Na2CdZnF6 (Fm-3m) by PBEsol -> heat of formation -2.32 eV per atom
ordered In$_{0.5}$Al$_{0.5}$N (I$\bar{4}$2d), uniaxial [001] strain of -0.5% by SevenNet-0 (machine-learned potential) -> cell volume per atom 13.1 Å³/atom
bixbyite indium oxide (Ia$\bar{3}$), under biaxial strain of +2.4% in the (001) plane, other dimensions fixed by r2SCAN (remark: without LO-TO splitting) -> highest Γ-point phonon frequency 578 cm^-1; vs experimental value: In2O3 (Ia-3): highest zone-centre phonon = 636 cm⁻¹ (at 10 K, by Raman spectroscopy, on a single crystal)
Pd$_{6}$CuAu$_{2}$Zn$_{3}$ intermetallic (Cmmm), at a pressure of 5 GPa by vdW-DF2 -> calculated band gap 0.00 eV
SrSc2TiO6 (P-3m1) by PET-OMAD-S (machine-learned potential) -> lowest optical-branch frequency at the BZ center (negative for an imaginary mode) -190.3 cm^-1
As1 Rh1 S1 (Pca2$_{1}$) by N12 -> cell volume per atom 15.8 Å³/atom
rubidium tetrachlorozincate (I4/mmm) by LDA -> second-order elastic constant C$_{13}$ 20.55 GPa, second-order elastic constant C$_{33}$ 56.96 GPa, second-order elastic constant C$_{44}$ 5.84 GPa, Poisson's ratio (Voigt–Reuss–Hill average) 0.335, polycrystalline P-wave velocity 3.576 km s⁻¹, transverse acoustic velocity v$_{T}$ in polycrystalline form 1.781 km s⁻¹
As2 O8 Pt1 Sr1 (C2/m) by r²SCAN+D3(BJ)-ATM (remark: doubtful) -> effective mass of electrons 1.61 m_e
Cu2HgIn2Se3S2 (Cm) by HSE06 -> calculated band gap 0.70 eV
AlPS2TeSe (P1), 1 + 1 superlattice by r2SCAN -> effective mass of electrons 0.75 m_e
Ag2 P1 Rb1 S4 (I$\bar{4}$2m) by PET-OMat-S (machine-learned potential) (remark: without LO-TO splitting) -> highest Γ-point phonon frequency 495 cm^-1
Ag1 In1 Se1 Te2 Zn1 (P1) by HISS -> effective mass of electrons 0.12 m_e
silver iron indium oxide (Ag$_{2}$FeInO$_{4}$) (C2/m) by rev-vdW-DF2+U -> magnetization M 0.00 μB/atom
BiSbSSe2 (P3m1) by r²SCAN+rVV10 -> effective mass of electrons 0.15 m_e
TaMnIrNi intermetallic (Pmmm) by optB86b-vdW -> magnetization M 0.62 μB/atom
Hf4FeNi (P4/mmm), on the lattice of Ti4FeNi by LDA -> average DOS within approximately ±0.2 eV of the Fermi level 0.845 states/eV per atom